Calculated properties

## rhombohedral CaSc2FeO6 (space group R-3, no. 148)
PET-OMat-S (machine-learned potential) results
softest optical mode frequency at q = 0 (negative if unstable): 139.3 cm⁻¹

## In3Al2BP6 (space group P3m1)
DFT-PBEsol results
volume per atom: 21 Å³ per atom

## L12 FePd3, under 7.5 GPa pressure
HSEsol results
calculated electronic band gap: 0.0 eV
lab value: FePd3 (Pm-3m) at ambient pressure: band gap 0 eV (a metal, no gap)

## rhombohedral Cs2InBiI6 (space group R3, no. 146), strained +2.25% in shear between [1-100] and [0001]
mTASK results
remark: doubtful: the cells may differ in a second way, such as a distortion that only some of them made, so their differences needn't come from the stated change
calculated Eg (direct): 0.970 eV

## C14 TiCr2 (space group P63/mmc, no. 194), -3% equibiaxial strain in (0001), other strain components zero
PET-OMat-S (machine-learned potential) results
E(ε) − E(0): 35.06 meV/atom
average in-plane normal stress (+ tensile, − compressive): -15.19 GPa

## triclinic C2H18ZnN2O12S2 (space group P-1, no. 2), under 1 GPa pressure
r2SCAN+D3(BJ) results
volume per atom: 8 Å³ per atom

## tetragonal Cr5Ir (space group P4/mmm, no. 123)
DFT-PBEsol results
volume per atom: 12 Å³ per atom

## orthorhombic BaSnS3 (space group Cmcm, no. 63)
PET-MAD-S 1.6 (machine-learned potential) results
remark: doubtful: the cell is unstable against strain in DFT
compression modulus: 59 GPa

## cubic AgSbF6 (space group Fm-3m, no. 225)
DFT-HSE06 results
calculated electronic band gap: 3.3 eV

## monoclinic ordered Sc0.75Al0.25N (space group P21/m, no. 11)
DFT-r2SCAN results
lattice parameter a: 5.402 Å
b lattice parameter: 3.113 Å
c lattice constant: 10.32 Å
ρ: 4.231 g/cm^3
mean NN distance: 2.170 Å
conventional unit-cell parameter β: 99.69 °

## tetragonal Fe5Ge (space group P4/mmm, no. 123)
DFT (LDA) results
remark: doubtful: it includes the strain energy of another functional's geometry
ΔHf: 0.1 eV per atom

## Cu2CrGaO4 (space group P-3m1), spins parallel
r2SCANh results
calculated electronic band gap: 2.4 eV
lab value: CuGa0.5Cr0.5O2 (alloy, rhombohedral delafossite, R-3m): optical gap 3.13 eV (film, 300 K, UV-Vis transmittance)

## Pd6Au5Ag (space group P2/m)
DFT-r2SCAN results
ΔHf: -0.1 eV per atom

## TiSi3VC5 (space group P3m1), on the lattice of TiSi3TaC5
LAK results
magnetization M: 0.1 μB/atom

## orthorhombic CTe2 (space group Pbcn, no. 60), -2.4% equibiaxial strain in (001)
DD-PBE0 results
calculated electronic band gap: 1.5 eV

## PtNb2S6 (space group P-1), P-1 order
optB88-vdW results
calculated electronic band gap: 0.0 eV

## orthorhombic CdHg4SeTe4 (space group Imm2, no. 44), -3% equibiaxial strain in (001)
Stillinger-Weber (force field) results
volume per atom: 32 Å³ per atom

## Ca3SiO (space group Pnma), at 3 GPa
DFT-HSE06 results
calculated electronic band gap: 0.5 eV
lab value: Ca3SiO (Pnma) at ambient pressure: band gap 0.87 eV (powder, diffuse reflectance)

## tetragonal Nb9AsO25 (space group P4/n, no. 85), uniaxially strained by +1.5% along [110]
DFT-HSE06 results
effective mass of electrons: 1.09 m_0

## Pd, -0.75% equibiaxial strain in (111)
PET-MAD-S 1.6 (machine-learned potential) results
E(ε) − E(0): 1.369 meV/atom
average in-plane normal stress (+ tensile, − compressive): -2.081 GPa

## rhombohedral Ga4BP5 (space group R3m, no. 160), under 9 GPa pressure
DFT-r2SCAN results
remark: doubtful
effective mass of electrons: 0.26 m_0

## hexagonal PtNi7 (space group P-6m2, no. 187)
SevenNet-l3i5 (machine-learned potential) results
volume per atom: 11 Å³ per atom

## trigonal ZrPt2Se3Te3 (space group P3m1, no. 156)
optB88-vdW results
density of electronic states g(E) within roughly 0.2 eV on either side of the Fermi level: 0.277 states/eV per atom

## Sc3Te2S2 (space group C2/m)
DFT-PBEsol results
density of electronic states g(E) within roughly 0.2 eV on either side of the Fermi level: 0.305 states/eV per atom